BiSCl (space group P21/m) / DD-RSH-CAM with spin-orbit coupling / calculated band gap: 2.12 eV [lab value: BiSCl (SbSI type, Pnma): band gap = 1.89 eV]
CaAgSF (space group Ibam) / HSE / calculated band gap: 3.05 eV
MgLi2OF2 (space group I4/mmm) / DD-r2SCANH / calculated band gap: 10.41 eV
HfTiO4 (space group Cmm2) / HSE / calculated band gap: 4.26 eV [lab value: HfTiO4 (orthorhombic, Pbcn): optical gap = 3.42 eV (nanostructure, nanocrystalline sputtered film, allowed indirect transition, optical transmission)]
Cs3Cu5O4 (space group C2/m) / HSE / calculated band gap: 2.47 eV
PbMgCl6 (lead magnesium chloride) (space group C2) / HSE / calculated band gap: 2.77 eV
MgSc2S4 (space group Fd-3m) / HSE / calculated band gap: 2.63 eV [lab value: band gap = 3.0 eV (powder, 300 K, optical)]
CrZrO5 (chromium zirconium oxide) (space group P4/n) / r2SCAN+rVV10 / calculated band gap: 1.10 eV
BiBaO2I (space group Cmcm) / HSE / calculated band gap: 3.95 eV
TaS2Cl2 (space group C2/m) / HSE06+D3 / calculated band gap: 2.15 eV
LiZnAlF6 (space group P-421m) / HSE / calculated band gap: 7.53 eV
ZnHgGeS4 (space group I-4) / HSE / calculated band gap: 2.49 eV
LiPaO3 (lithium protactinium oxide) (space group Pm-3m) / HSE / calculated band gap: 4.44 eV
ZrPtGe (zirconium platinum germanide) (space group F-43m) / HSE / calculated band gap: 1.59 eV
UMoO6 (uranium molybdenum oxide) (space group P21/m) / HSE / calculated band gap: 2.23 eV
Ni5Cu2 (space group C2/m) / r²SCAN / calculated band gap: 0.00 eV
LaYF6 (space group P-6) / r²SCAN / calculated band gap: 7.31 eV
quartz (SiO2) (space group P3221) / r2SCAN+rVV10 / calculated band gap: 6.60 eV [lab value: band gap = 9.0 eV (quartz, approximate)]
Bi2B8O15 (space group P-1) / G0W0 with spin-orbit coupling / calculated band gap: 6.17 eV
Li5TcO6 (lithium technetium oxide) (space group C2/m) / r2SCAN+rVV10 / calculated band gap: 1.68 eV
Mg2AlO2(BO3) (space group P2/m) / DD-r2SCANH / calculated band gap: 9.34 eV
LaPt2B (space group P6222) / r2SCAN+rVV10 / calculated band gap: 0.00 eV
ZnThAsN (space group P4/nmm) / HSE06+D3 / calculated band gap: 0.88 eV
Th2N2S (space group P-3m1) / HSE / calculated band gap: 2.42 eV
Co-Ni-Cu compound CoNi2Cu2 (space group I4/mmm) / r²SCAN / calculated band gap: 0.00 eV
PtTe2 (platinum telluride) (space group P-3m1) / HSE / calculated band gap: 0.00 eV [lab value: PtTe2 (layered 1T, P-3m1): band gap = 0.5 eV (monolayer, scanning tunneling spectroscopy)]
Ir-Cu-Ga compound IrCu6Ga (space group Fm-3m) / r²SCAN / calculated band gap: 0.00 eV
La3CsSbTe (space group Immm), spin polarization neglected / GGA-PBE / calculated band gap: 0.00 eV
Li2SiO3 (space group Cmc21) / an optimally tuned hybrid / calculated band gap: 9.31 eV
epsilon-Bi2O3 (space group Pccn) / HSE / calculated band gap: 3.27 eV [lab value: Bi2O3 (P21/c): band gap = 2.8 eV (approximate)]
CaCuSb (space group P4/nmm) / r²SCAN / calculated band gap: 0.00 eV
MnFeCo4Ge2 (manganese iron cobalt germanide) (space group Amm2) / r²SCAN / calculated band gap: 0.00 eV